Computed values

* ZnB12O14(OH)10 (space group P21/c, monoclinic): DFT-LDA (remark: it relaxed far from the starting structure) volume 8.4 Å³/atom; vs experiment: volume 8.94 Å³/atom (296 K, diffraction)